With SCAN, we obtain for NbMn2 (P63/mmc) an energy of formation of 0.0 eV/atom. When it is measured, the formation enthalpy is -45.2 kJ/mol (at 298 K, by drop calorimetry).
Calculations on Al2 O4 Sr1 (P2$_1$) with DFT (PBE) yield an energy of formation of -3.0 eV/atom. When it is measured, the formation enthalpy is -2340.5 kJ/mol (298 K).
Calculations on alpha-NiS (P63/mmc) with rVV10 yield an energy of formation of -0.3 eV/atom. Experiment gives it a formation enthalpy of -92.8 kJ/mol (NiAs type, 298 K).
With r²SCAN+D4, we obtain for Mn5Si3-type Zr$_5$Si$_3$ an energy of formation of -0.9 eV/atom. Experiment gives it a formation enthalpy of -613 kJ/mol.